Compound  Symmetry  Case  Theory  Maximum local spin moment [μB]  expt.
CrSBr  Pmmn, no. 59  cell parameters taken from CrSCl  rev-vdW-DF2  2.853  unstrained CrSBr (orthorhombic FeOCl-type, Pmmn): ordered moment = 3.09 μB (for Cr, 1.8 K, neutron powder diffraction)
SrMnTeO₆  P312, no. 149  -  DD-r²SCANH  2.782  -